orpiment (As2S3): calculated and measured properties

Density: calculated: r2SCAN 3.18 g/cm³; r²SCAN+D4 3.41 g/cm³; r²SCAN+rVV10 3.46 g/cm³; optB86b-vdW 3.57 g/cm³; r²SCAN+D3(BJ) 3.475 g/cm³ | lab: 3.43 g/cm³ (orpiment, 298 K); 3.46 g/cm³ (monoclinic, 298 K); 3.49 g/cm³ (orpiment, specific gravity)
Static dielectric constant: calculated: r²SCAN and r²SCAN+rVV10 9.43 | lab: 9.7
Electronic dielectric constant: calculated: r2SCAN 6.88; r²SCAN and r²SCAN+rVV10 6.9; r²SCAN+rVV10 and r²SCAN 6.88; r²SCAN+rVV10 shifted to the HSE06 gap 7.21 | lab: 7.5
Pressure slope of the gap: calculated: r²SCAN+rVV10 -169 meV/GPa | lab: -140 meV/GPa (from the optical gap)
Band gap: calculated: r²SCAN+D3(BJ) 2.12 eV; r2SCAN 2.30 eV; G₀W₀@r²SCAN, on the r²SCAN+rVV10 structure 2.99 eV; DD-r²SCANH with spin-orbit coupling, on the r²SCAN+rVV10 structure 2.95 eV; PBE0 3.42 eV; PBEsol 1.46 eV; BEEF-vdW 2.28 eV; HSEsol 2.66 eV; LC-ωPBE, on the r²SCAN+rVV10 structure 7.58 eV; LDA 1.70 eV; r²SCAN0, on the r²SCAN+rVV10 structure 3.58 eV; GW (G₀W₀@HSE06) 3.00 eV; vdW-DF2 1.85 eV; HSE06 2.72 eV | lab: 2.5 eV (monoclinic); 2.6 eV (orpiment, approximate)